Computed values

DFT (PBEsol) predicts that hexagonal LiAu2 (No. 191) has a calculated band gap of 0.0 eV. Measurements on unstrained SnSe (Pnma) find a band gap of 0.88 eV (polycrystal, 95% dense, UV-Vis-NIR reflectance). optB88-vdW predicts that SnSe (Cmcm) (-1% uniaxial strain along [100]) has a calculated band gap of 0.4 eV. DFT-LDA predicts that tetragonal ScAlSb2 (No. 123) has a calculated band gap of 0.0 eV. As measured, ZrTiO4 (alloy, Pbcn) has a band gap of 3.65 eV (diffuse reflectance at room temperature). HSE03 predicts that ZrTiO4 (Cmmm) has a calculated band gap of 3.3 eV. DFT (PBE) gives monoclinic Ag3Cu3Sn2 (No. 6) (+3% strain along the [100] axis, no transverse cell relaxation) a calculated band gap of 0.0 eV. HSE06 hybrid DFT gives orthorhombic Sr2ScTaO6 (No. 25) a calculated band gap of 2.8 eV. Experiment gives unstrained Ti4AlN3 (P63/mmc) a band gap of 0 eV (a metal, no gap). DFT (PBE) gives hexagonal Ti4AlN3 (No. 194) (-1.5% uniaxial deformation along [0001]) a calculated band gap of 0.0 eV. PW91 gives rhombohedral CdHgSSe (No. 160) ((0001) in-plane biaxial strain of -2%) a calculated band gap of 0.0 eV.